First-principles data

In the lab, ZrO2 (P21/c) shows a band gap of 5.5 eV. At the DFT-PBE level, baddeleyite (ZrO₂) shows a theoretical widest gap in the density of states around E_F of 3.651 eV and a theoretical ε(lowest unoccupied) − ε(highest occupied) of 3.651 eV.